When magnesium hafnium carbide (MgHf2C) (R-3m) is calculated with r2SCAN+SOC, the ΔH_f is -0.58 eV atom⁻¹.

As measured, GdVO4 (I41/amd) has a volume of 13.86 Å³/atom (293 K, diffraction). When gadolinium vanadium oxide (GdVO4) (I41/amd) is calculated with PBEsol, the cell volume per atom is 13.5 Å3/atom.

We ran HSE06 on Hf2ZnN (Cmcm) and found that its electronic DOS in a window of about ±0.4 eV centered on the Fermi energy is 0.303 states/eV per atom.

When zinc vanadium selenide (Zn2VSe4) (I-4) is calculated with optPBE-vdW, the electronic DOS in a window of about ±0.4 eV centered on the Fermi energy is 0.312 states/eV per atom, the spin polarization P close to the Fermi level is 95.22 % and the maximum local spin moment is 1.086 μ_B.

When intermetallic Ba2Mg4CoPt (C2/m) (2/2 superlattice) is calculated with PBEsol, the electronic DOS in a window of about ±0.4 eV centered on the Fermi energy is 0.787 states/eV per atom, the spin polarization P close to the Fermi level is -15.82 % and the maximum local spin moment is 0.452 μ_B.

When AgC2N3 (Cmcm) is calculated with rev-vdW-DF2 (remark: doubtful: it relaxed to a cell whose proportions differ from the given one's by over 8%), the electron effective mass m* is 0.40 m_0.

In experiments on Cu (Fm-3m), the volume is 11.58 Å³/atom (diffraction). We ran EAM (force field) on hcp Cu (P63/mmc) and found that its cell volume per atom is 11.9 Å3/atom.

When magnesium zinc tin antimonide (MgZnSn2Sb4) (P2221) (2/2 superlattice) is calculated with LDA (remark: doubtful: it includes the strain energy of another functional's geometry), the ΔH_f is -0.05 eV atom⁻¹.

We ran HSE06 on YLu (P-3m1) (2 + 2 superlattice) and found that its electronic DOS in a window of about ±0.4 eV centered on the Fermi energy is 1.384 states/eV per atom, its VRH shear modulus G is 25.36 GPa, its E_VRH is 63.27 GPa, its ν_H is 0.248, its polycrystalline longitudinal elastic wave velocity v_l is 3.327 km/s and its v_t (polycrystal) is 1.927 km/s.

We ran AM05 on calcium magnesium indium oxide (CaMg2InO) (P4/mmm) and found that its electronic DOS in a window of about ±0.4 eV centered on the Fermi energy is 0.311 states/eV per atom.

We ran r2SCAN+rVV10 on CrHfC2 (I41/amd) (remark: doubtful) and found that its m_L (most magnetic element) is -0.007 μ_B.

When intermetallic YCd3 (Fm-3m) is calculated with PET-OMAD-S (machine-learned potential), the ΔH_f is -0.33 eV atom⁻¹.